DFT results

Compound; Space group; System; Theory; Remark; Result; observed
TaO(110); Pm-3m; film 12.8 angstroms in thickness; HSE; -; D(E) averaged from about 0.2 eV below to about 0.2 eV above EF 0.306 states/eV per atom; -
Cs2CuMnCl6(100); I4/mmm; film 7.2 angstroms in thickness; GGA-PBEsol; -; valence band maximum below the vacuum level 5.60 eV; -
ordered Ti5Ge1.5Si1.5; P-62m; -; r²SCAN; -; D(E) averaged from about 0.4 eV below to about 0.4 eV above EF 0.653 states/eV per atom; -
LiBrF4; I-4; neutral interstitial Br (Br_i), pure-element reservoirs, 48-atom supercell; SevenNet-l3i5 (machine-learned potential); -; formation energy 1.14 eV; -
Mn2CoAl2B2; Cmmm; (100) surface, 5.7 Å film; r2SCAN+rVV10; doubtful: the cells may differ in a second way, such as a distortion that only some of them made, so their differences needn't come from the stated change; electron work function 4.28 eV; -
V2CdCl6; C2/m; -; rVV10; not the ground state; mean atomic volume 23.0 Å3/atom; -
hexagonal close-packed Al; -; substitutional Co impurity (CoAl), 1 out of 36; r²SCAN; doubtful; D(E) averaged from about 0.4 eV below to about 0.4 eV above EF 0.374 states/eV per atom; -
AgCu2Zn3; P4/mmm; -; GGA-PBEsol; without LO-TO splitting; highest phonon wavenumber at q = 0 (without LO–TO splitting) 215 cm-1; -
Cu2HgSiS2TeSe; P1; -; r2SCAN-L; doubtful: it includes the strain energy of another functional's geometry; energy of mixing ΔE_mix (reference states: Cu2HgSiS2Se2 and Cu2HgSiS2Te2, both in space group C2) 3.966 meV per atom; -
V3Mo2Rh(101); P4/mmm; film 11.5 angstroms in thickness; HSE; -; D(E) averaged from about 0.2 eV below to about 0.2 eV above EF 0.586 states/eV per atom; -
GeSb2Se2Te2; Cm; S incorporated on the Te sublattice (STe) (next to 3 Ge and 3 Sb), 1 out of 12; DFT-LDA; doubtful: it includes the strain energy of another functional's geometry; energy of substitution -0.19 eV; -
anti-ThCr2Si2-type La2BiO2; -; neutral vacant O site (VO), pure-element reservoirs, 25-atom supercell; SevenNet-0 (machine-learned potential); -; formation energy 5.19 eV; -
HfNi4Al3; R-3m; Si incorporated on the Al sublattice (SiAl) (8-fold site), 1 out of 12; HSE; -; D(E) averaged from about 0.4 eV below to about 0.4 eV above EF 0.397 states/eV per atom; -
RuZn2Si; P63/mmc; -; BEEF-vdW; doubtful; D(E) averaged from about 0.2 eV below to about 0.2 eV above EF 0.404 states/eV per atom; -
Bi2Pd; Fm-3m; Sb incorporated on the Bi sublattice (SbBi), 1 out of 16; r²SCAN; -; D(E) averaged from about 0.4 eV below to about 0.4 eV above EF 0.369 states/eV per atom; -
SrLaCoH6; F-43m; (110) surface, 5.1 Å film; r²SCAN; -; total magnetic moment per atom 0.22 Bohr magnetons per atom; -
Au8Sb; I4/mmm; -; GGA-PBEsol; -; mean atomic volume 17.8 Å3/atom; -
Mo3Se4; R-3; I substituting for Se (3-fold site), 1 in 16; HSE; -; energy of substitution 0.04 eV; -
MgIr8; I4/mmm; (110) surface, 11.5 Å film; HSEsol; -; electron work function 5.57 eV; -
TiW2AgAl5; Fmm2; -; r2SCAN+rVV10; -; D(E) averaged from about 0.2 eV below to about 0.2 eV above EF 0.694 states/eV per atom; -
ordered In0.75Al0.25P0.5Sb0.5; Pm; Cd incorporated on the In sublattice (CdIn) (site 3 of 3), 1 out of 12; r²SCAN; -; theoretical energy gap between occupied and unoccupied states 0.000 eV; -
Pd8CuIn2(100); C2/m; film 6.7 angstroms in thickness; HSE; -; electron work function 4.39 eV; -
Na2ZnSn2S6; Fdd2; -; CAM-B3LYP; -; "theoretical largest spacing between adjacent energy levels near the Fermi level 5.635 eV; theoretical energy gap between occupied and unoccupied states 5.635 eV"; band gap = 2.71 eV (orthorhombic)
La2Ir4CuAs3; P-4m2; neutral interstitial As (As_i), pure-element reservoirs, 30-atom supercell; MACE-MPA-0 (machine-learned potential); -; formation energy 1.86 eV; -
Ni4Au3(100); I4/mmm; film 6.9 angstroms in thickness; BEEF-vdW; -; total magnetic moment per atom 0.34 Bohr magnetons per atom; -
α-PbO2-type GeO2; -; Cu incorporated on the Ge sublattice (CuGe), 1 out of 8; HSE; -; "theoretical largest spacing between adjacent energy levels near the Fermi level 2.160 eV; theoretical energy gap between occupied and unoccupied states 0.829 eV; total spin magnetic moment of the cell 1 μB; maximum local spin moment 0.579 μB"; undoped GeO2 (rutile, P42/mnm): band gap = 4.68 eV (10 K, optical absorption)
PbFCl-type LaSF; -; -; HSE; -; "theoretical largest spacing between adjacent energy levels near the Fermi level 2.365 eV; theoretical energy gap between occupied and unoccupied states 2.365 eV"; band gap = 2.71 eV (powder, diffuse reflectance)
Ti2PdSi2; P4/mbm; neutral Pd-on-Ti antisite defect (PdTi), pure-element reservoirs, 30-atom supercell; DFT-LDA; doubtful: it includes the strain energy of another functional's geometry; formation energy 1.18 eV; -
SnHfSe3; P21/m; sheet, 2 layers; optB88-vdW; -; E_vac − E_CBM 4.93 eV; -
MnFeGe; Pmmn; -; SevenNet-l3i5 (machine-learned potential); -; heat of formation -0.13 eV atom⁻¹; -
BaLaZn4; P6/mmm; Ca incorporated on the Ba sublattice (CaBa), with 25% calcium; r²SCAN; -; "unit-cell parameter a 4.684 angstrom; unit cell dimension c 7.777 angstrom; average bond length at the dopant site (14 nearest neighbors) 3.556 angstrom; ΔV_atom/V_atom -3.188 %"; -
SrNi4P2; Cmmm; -; GGA-PBEsol; -; mean atomic volume 14.5 Å3/atom; -